LDA predicts that trigonal germanium carbide (P3m1) has a Debye temperature Θ$_D$ from the average sound velocity of 764.0 K.
GFN1-xTB (tight binding) predicts that orthorhombic In$_4$P$_3$As (Amm2) has a Debye temperature Θ$_D$ from the average sound velocity of 238.5 K.
SevenNet-0 (machine-learned potential) gives MgMn3Se4 (P-4m2) a Debye temperature Θ$_D$ from the average sound velocity of 197.8 K.
PBEsol gives tetragonal IrNi (P4/mmm) a Debye temperature Θ$_D$ from the average sound velocity of 422.0 K.
PBEsol gives B2 FeCo (Pm-3m) a Debye temperature Θ$_D$ from the average sound velocity of 527.4 K.
SevenNet-l3i5 (machine-learned potential) gives orthorhombic SrPbIr$_2$O$_6$ (Pmn2$_1$) a Debye temperature Θ$_D$ from the average sound velocity of 328.9 K.
PBE predicts that rhombohedral Sr$_3$CaPtO$_6$ (R$\bar{3}$c) has a Debye temperature Θ$_D$ from the average sound velocity of 405.9 K.
PBE predicts that CaMnS2 (I41/amd) has a Debye temperature Θ$_D$ from the average sound velocity of 401.4 K.
PBE gives rhombohedral Ga$_3$ScO$_6$ (R3) a Debye temperature Θ$_D$ from the average sound velocity of 572.2 K.
PBEsol gives bcc Fe (Im-3m) a Debye temperature Θ$_D$ from the average sound velocity of 516.7 K. Measurements on it find a Debye temperature of 470 K (α, bulk).
PBE predicts that trigonal Nb$_2$CO (P3m1) has a Debye temperature Θ$_D$ from the average sound velocity of 365.8 K.
r2SCAN gives Co2FeGa (Fm-3m) a Debye temperature Θ$_D$ from the average sound velocity of 511.3 K.
PBEsol gives tetragonal MgScSe$_2$I (I$\bar{4}$m2) a Debye temperature Θ$_D$ from the average sound velocity of 192.5 K.
PET-OMAD-S+D3(BJ) (machine-learned potential) gives monoclinic Ga$_6$P$_4$SbAs (Cm) a Debye temperature Θ$_D$ from the average sound velocity of 354.4 K.
PBE predicts that Ga2PAs (P-4m2) has a Debye temperature Θ$_D$ from the average sound velocity of 370.3 K.
r²SCAN+D3(BJ) predicts that trigonal YScAlN$_3$ (P3m1) has a Debye temperature Θ$_D$ from the average sound velocity of 744.1 K.
PBEsol predicts that cubic WTaFe$_2$ (Fm$\bar{3}$m) has a Debye temperature Θ$_D$ from the average sound velocity of 286.7 K.
vdW-DF gives LiBi (P4/mmm) a Debye temperature Θ$_D$ from the average sound velocity of 135.4 K. When LiBi (P4/mmm) is measured, the Debye temperature is 133 K (calorimetric, T^3 term of low-temperature heat capacity in 1 kOe).
r2SCAN gives tetragonal NaLiTe (P4/nmm) a Debye temperature Θ$_D$ from the average sound velocity of 240.8 K.
PBE gives trigonal Cd$_5$ZnS$_5$Se (P3m1) a Debye temperature Θ$_D$ from the average sound velocity of 221.8 K.
LDA gives tetragonal CdCuO$_2$ (P$\bar{4}$m2) a Debye temperature Θ$_D$ from the average sound velocity of 323.9 K.
MACE-MPA-0 (machine-learned potential) predicts that inverse spinel dicadmium stannate (Imma) has a Debye temperature Θ$_D$ from the average sound velocity of 333.9 K.
vdW-DF-C09 gives cotunnite-type strontium dihydride a Debye temperature Θ$_D$ from the average sound velocity of 379.2 K.
PBE gives Zr5SiN8 (F-43m) a Debye temperature Θ$_D$ from the average sound velocity of 540.7 K.